First-principles data

Crystal, Symmetry, System, Method, Calculated Eg [eV], experiment
BiAl₂Rb₂AsH₂, #6, -1.6% uniaxial strain along [010], HSE06, 1.98, -
Sc-Fe-In compound Sc₃FeIn, #221, -, HSE06, 0.00, -
gamma-silicon nitride, -, -0.8% uniaxial strain along [110], HSE06, 4.72, "unstrained Si3N4 (cubic spinel, Fd-3m): band gap = 4.8 eV (powder, soft X-ray absorption and emission spectroscopy)"
ordered In₀.₂₅Al₀.₇₅N, #160, -, DD-RSH-CAM, 2.98, -